Computed values

Q: What does DFT-r2SCAN give for CdW$_{31}$ [Fm-3m]?
A: The shear modulus is 152 GPa and the Young's modulus is 392 GPa.

Q: What does DFT-r2SCAN give for a (100)-oriented surface of Cu$_2$NiO$_3$ [Pmmn] (slab: large)?
A: The adsorption energy of S by r2SCAN is 0.11 eV.

Task: estimate the DFT-HSE06 result for GeO$_6$V$_2$ [P-1].
Answer: computed band gap 1.96 eV

Task: estimate the DFT-r2SCAN result for Al$_{53}$GaN$_{54}$ [R3].
Answer: magnetic moment 0.00 μB per atom

Q: What does HSE06 (on a learned potential's structures, which DFT didn't relax again where its forces were small, with any size correction from that potential's own relaxations, and in HSE06's lattice) give for γ-Ca$_2$O$_4$Si [Pnma]?
A: The migration barrier for interstitial Cu along the easiest path, by HSE06 is 0.179 eV.

Q: What does r²SCAN+rVV10 give for anti-K2NiF4-type Ca$_4$OP$_2$?
A: The formation energy is -1.93 eV per atom.

Experiment gives Cs2F6Hf (P-3m1) a volume of 19.65 Å³/atom (diffraction).
Task: estimate the DFT-HSE06 result for Cs$_2$F$_6$Hf [P-3m1].
Answer: volume 20.5 Å³ per atom

Task: estimate the DFT-r2SCAN result for Tb2RuGe2 [C2/m].
Answer: formation energy -0.88 eV per atom

Q: What does DFT-r2SCAN give for CdZn3S4 [P-43m]?
A: The density is 4.33 g/cm³, the energy above competing phases is 18 meV/atom and the cohesive energy is 3.08 eV/atom.

Task: estimate the r²SCAN+rVV10 result for a (11-20)-oriented surface of BiSSbTe$_2$ [R3m].
Answer: surface energy 0.49 J/m²

Q: What does RPA, on RPBE's structures give for a (10-10)-oriented surface of hexagonal PdTe (sites: 1)?
A: The adsorption energy of H in the RPA is 0.29 eV.

Q: What does r²SCAN+rVV10 give for InO$_6$Sc$_3$ [R-3]?
A: The magnetic moment is 0.00 μB per atom.

Q: What does DFT-r2SCAN give for AsSb$_3$Te$_6$ [P2$_1$/m]?
A: The bulk modulus is 16 GPa.

Task: estimate the the study of doping limits (r²SCAN+rVV10, against HSE06's band edges) result for Cd2Sn2Sb3P [C2].
Answer: n-type doping limit below the conduction-band bottom -0.36 eV and p-type doping limit above the valence-band top -0.14 eV

Q: What does DFT-r2SCAN give for Cu$_{24}$Mo$_4$RhSe$_{32}$Ti$_3$ [I-42m] (remark: the magnetic order is undecided)?
A: The largest atomic moment is 0.25 μB, the magnetisation is 0.01 T, the size of the spin polarisation at Fermi level is 85 % and the lead of parallel spins over the best other order is 1 meV per magnetic atom.

Task: estimate the DFT-r2SCAN result for Hf$_2$Ir$_3$Sc [P4/mmm].
Answer: formation energy -1.02 eV per atom

Q: What does r²SCAN+rVV10 give for Cs$_2$PbTe$_3$ [Pnma]?
A: The magnetic moment is 0.00 μB per atom.

Task: estimate the DFT-r2SCAN result for IrRh$_3$ [Pm-3m].
Answer: magnetic moment 0.00 μB per atom

Q: What does derived from HSE06, and from the study of self-trapping (r²SCAN, with the carrier's self-interaction removed), with any spin-orbit correction give for GeKNaO$_3$ [Pna2$_1$]?
A: The computed band gap, with any spin-orbit shift, less the depth of the self-trapped hole's level is 2.77 eV.

Q: What does DFT-r2SCAN give for Hg$_3$In$_2$S$_6$ [R3]?
A: The binding energy of a hydrogen-like donor is 8.3 meV, the orbital radius of a hydrogen-like donor is 53.2 Å and the static permittivity that screens a point charge is 16.4.

Task: estimate the r²SCAN+U result for Fe$_3$H$_4$Li$_{12}$O$_{32}$P$_8$Zn [P-1].
Answer: formation energy -2.33 eV per atom

Q: What does DFT-r2SCAN give for GeNi$_3$Ti$_2$ [P6$_3$/mmc]?
A: The volume is 12.8 Å³ per atom.

Q: What does the study of doping limits (r²SCAN+rVV10, against HSE06's band edges) give for InSe$_3$Y [Pnma]?
A: The p-type doping limit above the valence-band top is -0.20 eV, the n-type doping limit below the conduction-band bottom is 0.09 eV and the lower doping limit is -0.20 eV.

Task: estimate the DFT-r2SCAN result for a (22-1)-oriented surface of clinopyroxene GeMgO$_3$ [C2/c].
Answer: surface energy 1.17 J/m²